Calculated properties

Formula; Symmetry; System; Method; Remark; Volume per atom [Å^3/atom]; measured
Ca4Ga6O13; I-43m, no. 217; -; LDA; -; 15.5; -
Hf3TaN4; P4/mmm, no. 123; -; mBEEF; -; 11.1; -
Cr7Ir; I4/mmm, no. 139; -; r2SCAN+rVV10; doubtful; 13.1; -
L12 Pd3Sn; -; -; LDA; -; 15.3; volume = 15.71 Å³/atom (diffraction)
GaSc3InN5; Imm2; -; PET-OMAD-S (machine-learned potential); -; 11.1; -
VWB4; Immm, no. 71; -; PET-OMat-S (machine-learned potential); -; 8.4; -
KPbSb; P63mc; -; AM05; -; 37.9; -
Cu2GeS3; Imm2; +2.4% uniaxial strain along [001]; SOGGA; -; 17.8; -
C4F12P2; P-1, no. 2; P = 1 GPa; PET-MAD-S 1.6+D3(BJ) (machine-learned potential); -; 12.3; -
BaCdO2; P3121, no. 152; -; HSE06; -; 19.7; BaCdO2 (Pnma): volume = 16.86 Å³/atom (diffraction)
Y2ZnAl; P4/mmm, no. 123; -; rSCAN; -; 23.0; -
Mg2SeTe; P3m1, no. 156; -; r²SCAN; -; 29.8; -
ilmenite-type zinc metagermanate; -; -; r²SCAN; -; 9.9; -
CuInPd; P21/m; -; MACE-MPA-0 (machine-learned potential); -; 16.1; -
GaPSiSe; P3m1, no. 156; -; r2SCAN+rVV10; -; 22.5; -
Li3WO3F3; R3; -; GGA-PBEsol; -; 10.3; -
MgCdS2; P-4m2, no. 115; -; PBEsol+D4; -; 23.2; -
V4SiC2P; P-6m2; -; HSE06; -; 10.8; -
B20 manganese monosilicide; -; under biaxial strain of +2.25% in the (001) plane; HSE06; doubtful; 13.1; unstrained MnSi (P213): volume = 11.82 Å³/atom (diffraction)
MgHgZnSe3; Pmm2, no. 25; -; PET-OMat-S (machine-learned potential); -; 27.0; -
Mo3S4Se2; P3m1; -; r2SCAN+rVV10; -; 18.8; -
Ti3NbGa2N2; P3m1, no. 156; -; r2SCAN+SOC; -; 13.2; -
Cr3N; P6322; -; GAM; -; 10.2; -
Ba3SrN4Cl2; P1; -; LDA; -; 21.1; -